First-principles data

When bulk Si (Fd-3m) is measured, the smallest direct gap is 3.4 eV (300 K). hexagonal diamond Si (0001) in No. 194 (9.5 Å thick hydrogen-passivated film) was studied in WC, where its calculated smallest direct gap equals 1.416 eV.
As measured, TiO2 (rutile, P42/mnm) has a mean surface energy of 2.2 J/m² (surface enthalpy). Within PBE, the (110) surface of rutile TiO2 in P42/mnm (9.9 Å film) is found to have a surface energy of 0.68 J/m².
Within PBE, NbO4W (010) in No. 65 (14.1 Å slab) (remark: doubtful: it includes the strain energy of another functional's geometry) is found to have a surface energy of 0.96 J/m².
orthorhombic F2Sn (001) (8.2 Å slab) was studied in PBEsol, where its ionization energy equals 5.79 eV.
The (11-20) surface of Li3LaCSe in P3m1 (4.0 Å film) was studied in PBE, where its surface energy equals 0.59 J/m².
Within rVV10, a neutral Ga vacancy (site 3 of 3) in TlGa3Ge4Te4 in P1 (24-atom cell) is found to have a calculated gap between filled and empty levels of 0.000 eV.
Within LAK, a Pb_Ta center in CNbTa in No. 156 (11.1% Pb-doped) is found to have a density of states within about 0.4 eV of the Fermi level of 0.282 states/eV per atom.
Measurements on GaTe (C2/m) find a volume of 29.94 Å³/atom (diffraction). GaTe in No. 140 was studied in MACE-MPA-0 (machine-learned potential), where its volume equals 28.7 Å³ per atom.